According to r2SCAN, HfRu15 [P-6m2] (no spin) has an atomic volume of 13.9 Å³/atom.

According to r2SCAN+rVV10, Hg4TeSe2S [I-42m] has an atomic volume of 29.4 Å³/atom.

According to r2SCAN+rVV10, coloradoite (mercury telluride) has an atomic volume of 34.7 Å³/atom. In experiments on HgTe (F-43m), the volume is 33.70 Å³/atom (diffraction).

At the r2SCANh level, Cd7Si8As5P12 [P1] (no spin) shows an atomic volume of 21.7 Å³/atom.

At the r2SCAN+rVV10 level, CNSF5 [Pnma, orthorhombic] shows an atomic volume of 13.3 Å³/atom. When it is measured, the volume is 14.56 Å³/atom (diffraction).

At the PBEsol level, Au2Ba3 [R-3, rhombohedral] shows an atomic volume of 35.9 Å³/atom.

According to r2SCAN+rVV10, Zn23Cd8MgTe32 [P-42m, tetragonal] has an atomic volume of 29.8 Å³/atom.

At the r2SCAN level, MnTi3 [Immm, orthorhombic] shows an atomic volume of 15.2 Å³/atom.

According to r2SCAN, Sc6Sb5Se [C2/m] has an atomic volume of 24.6 Å³/atom.

At the r2SCAN level, rubidium pyroselenite [P1, triclinic] shows an atomic volume of 21.3 Å³/atom.

At the r2SCAN level, Y2Rb2B2TeO10 [P2_1/c, monoclinic] shows an atomic volume of 13.1 Å³/atom.

According to r2SCAN+rVV10, C6H6ON2S2 [P21] has an atomic volume of 11.1 Å³/atom. In the lab, it shows a volume of 11.79 Å³/atom (203 K, diffraction).